Calculated properties

Cu₂CoSnSe₄ [Fmm2], under 4.5 GPa; PET-OMat-S (machine-learned potential); cell volume per atom 21.8 A^3/atom [experiment: Cu2CoSnSe4 (I-42m) at ambient pressure: volume = 22.72 Å³/atom (diffraction)]
In5Sn [C2/m], +0.75% biaxial strain in the (010) plane; GGA-PBEsol; cell volume per atom 25.9 A^3/atom